Simulation summary

According to PBE, RuMo3Si8 (Cmmm) has a mean density of states in a window of roughly ±0.4 eV centred on EF of 0.335 states/eV per atom. According to PBE+D3(BJ), WSSe (R3m) has an atomic volume of 18.5 Å^3/atom. At the PBE level, PdNi3Pt2Si2 (Pm) shows a mean density of states in a window of roughly ±0.2 eV centred on EF of 0.498 states/eV per atom. At the LDA level, ilmenite-type manganese metastannate (-0.75% axial strain in the [1-100] direction) shows a total magnetic moment per atom of 0.00 μB per atom. According to PBEsol, Rb2AgInBr6 (Fm-3m) (-2.4% (001) biaxial strain) has an atomic volume of 31.1 Å^3/atom. At the MACE-MPA-0 (machine-learned potential) level, Y2InGaO6 (P-6m2) (remark: without LO-TO splitting) shows a highest Γ-point phonon frequency of 689 1/cm. Measurements on unstrained In2O3 (cubic, Ia-3) find an electron mass of 0.3 m_e. At the PBE level, In2O3 (Pbca) (-1.5% biaxial strain in the (001) plane) shows a CBM effective mass of 0.14 m0. According to PBE, CoAgCuAl (I-4m2) (+2% equibiaxial strain in (001), other strain components zero) has a mean density of states in a window of roughly ±0.4 eV centred on EF of 0.875 states/eV per atom and a max. atomic spin moment ms of 1.184 μB. According to r2SCAN, CoRu3Si4 (Pm) has a total magnetic moment per atom of 0.12 μB per atom. At the rSCAN level, Pb2BiTaO6 (Amm2) (+3.38% shear strain between [001] and [100]) shows a calculated band gap Eg of 1.94 eV. Measurements on Fe0.25Co0.25Ni0.25Pt0.25 (alloy, Fm-3m) find a saturation moment per atom of 1.464 μB (magnetization isotherm at 50 K). According to PBE, FeCoPtNi (Pmmm) has a total magnetic moment per atom of 1.40 μB per atom. According to WC, Mg5ZnO6 (C2/m) (-1% biaxial strain in the (001) plane) has a calculated direct gap Eg,dir of 3.710 eV. At the r2SCANh level, ScInN2 (R-3m) (+2% equibiaxial strain in (0001), other strain components zero) shows a calculated band gap Eg of 2.80 eV. According to r2SCAN, a sheet of PbZrBr6 (+3% biaxial strain in its plane) has an electron affinity of 4.28 eV. At the PBE level, barium indium niobate (Ba2InNbO6) (P4/mmm) (+1% (001) biaxial strain) shows an out-of-plane strain ε⊥ for the (001) orientation of -0.722 %. In experiments on YAlO3 (Pnma), the bulk modulus is 192 GPa. At the LDA level, yttrium orthoaluminate (YAlO3) (R-3) shows a bulk modulus B of 190 GPa. According to PET-OMAD-S (machine-learned potential), InGa2N3 (Cm) has an atomic volume of 12.7 Å^3/atom. At the r2SCAN level, NbWTi2O8 (Immm) (remark: doubtful: it includes the strain energy of another functional's geometry) shows a formation enthalpy of -2.80 eV atom⁻¹. At the SevenNet-0 (machine-learned potential) level, RuPdIr2Ge4 (Pm) (remark: doubtful: it relaxed to a cell whose proportions differ from the given one's by over 8%) shows a formation enthalpy of -0.39 eV atom⁻¹. As measured, WO3 (P21/c) has a smallest direct gap of 3.5 eV (direct optical gap, photoelectrochemical). According to r2SCAN, tetragonal WO3 (P4/ncc) has a calculated direct gap Eg,dir of 1.541 eV. At the PBEsol level, KLaHfNbO6 (F-43m) shows a mean density of states in a window of roughly ±0.2 eV centred on EF of 0.249 states/eV per atom. At the PBEsol level, Fe3MnPtNi (P4mm) (-2.25% biaxial strain in the (001) plane) (remark: doubtful) shows a unit-cell parameter a of 2.502 angstrom, a c-axis lattice parameter of 10.85 angstrom, a density ρ of 11.65 g/cc, an average nearest-neighbour interatomic distance of 2.470 angstrom, a distance from nickel to the closest atom in its first coordination shell of 2.477 angstrom and a maximum first-shell bond length around nickel of 2.502 angstrom. As measured, unstrained CdS (P63mc) has a volume of 25.12 Å³/atom (diffraction). At the vdW-DF-cx level, wurtzite CdS (P63mc) (+1% biaxial strain in the (10-10) plane) shows an atomic volume of 25.5 Å^3/atom. According to RPBE, Rb2S (Fm-3m) (on the lattice of K2S) has a calculated band gap Eg of 2.55 eV. Experiment gives BN (hexagonal (layered), P63/mmc) a smallest direct gap of 6.42 eV (film, 300 K, photocurrent excitation spectroscopy). According to HSE06@PBE, boron nitride (BN) (P-6m2) (+4.5% (0001) biaxial strain) has a calculated direct gap Eg,dir of 5.484 eV. At the r2SCAN level, Ta5NbSb2 (P-4m2) shows a mean density of states in a window of roughly ±0.2 eV centred on EF of 0.335 states/eV per atom. According to PET-OMat-S (machine-learned potential), SnGeSi6 (P1) (P1 chemical order, 67% hetero-pairs) has an energy relative to the Cm ordering of -1.011 meV/atom. At the PET-MAD-S 1.6 (machine-learned potential) level, Sn3Se2Te (I4/mmm) (-1% (100) biaxial strain) shows an elastic strain energy of 1.559 meV/atom and a mean in-plane normal stress in the tension-positive convention of -0.852 GPa. At the PBE level, L11 PtCu (+2% axial strain in the [0001] direction) shows an atomic volume of 14.2 Å^3/atom. At the PBE level, GaAlO3 (I4/mcm) shows a direction-averaged hole mass mh (harmonic mean) of 1.269 m0. At the PBE level, SnSiO4 (P2) (+2% equibiaxial strain in (001), other strain components zero) shows an elastic strain energy of 2.435 meV/atom and a mean in-plane normal stress in the tension-positive convention of 1.194 GPa. According to LDA, MgSnGe2Sb4 (Cm) (-1.5% axial strain in the [010] direction) (remark: doubtful) has an elastic strain energy of 2.321 meV/atom.